Mg3Cd3S2Se4 (P3m1) by r2SCAN+D3(BJ)-ATM (remark: without LO-TO splitting) → top zone-centre optical mode 375 cm^-1
RuNb3CN2 (Imm2) by LDA → electronic density of states near the Fermi level (within about 0.2 eV) 0.538 states/eV per atom
NbTiZr2Ge2 (P-4m2) by r2SCAN → resistivity ρ at 300 K 33.8 micro-ohm cm
Ti2Hf2C (P-3m1) by r2SCAN → V/N 17.1 Å³ per atom
Al3In2As5 (I-4m2), under an applied pressure of 1 GPa by HSE06 → frequency of the lowest Γ-point optical mode (negative values denote imaginary frequencies) 50.77 cm^-1
SbAsN6 (R3), +1.5% strain along [11-20], no Poisson relaxation by PBEsol (remark: doubtful) → low-frequency dielectric constant 16.2
GeHfO3 (R3m) by r2SCAN → formation enthalpy -2.74 eV/atom
PtBaAs2 (P2/m) by r2SCAN → calculated energy gap 0.00 eV
Ca2PF (Pmmn), under biaxial strain of +3% in the (001) plane by MACE-MPA-0 (machine-learned potential) (remark: without LO-TO splitting) → top zone-centre optical mode 301 cm^-1
NiMoTiHf (F-43m) by PBEsol → formation enthalpy -0.25 eV/atom
RbNCO (R3m) by HSE06 → V/N 23.4 Å³ per atom
Sc3Co2Ga (P4/mmm), -3.6% uniaxial strain along [001] by PET-OMat-S (machine-learned potential) → frequency of the lowest Γ-point optical mode (negative values denote imaginary frequencies) 95.46 cm^-1
CoLaH6 (R-3m), ε_biax = -1.5% in the (0001) plane, all other strains zero by LDA (remark: without LO-TO splitting) → top zone-centre optical mode 1963 cm^-1
La2Ca3 (R-3m), under an applied pressure of 6 GPa by r2SCAN → V/N 33.0 Å³ per atom
Heusler SnMnCo2 by r2SCAN → V/N 13.2 Å³ per atom [experiment: volume 13.57 Å³/atom (diffraction)]
Nb3CN2 (Cm) by PBEsol+DMFT → largest paramagnetic-state d-shell local moment at long times 0.073 μ_B, max. instantaneous d moment 1.625 μ_B, quasiparticle mass renormalisation 1.083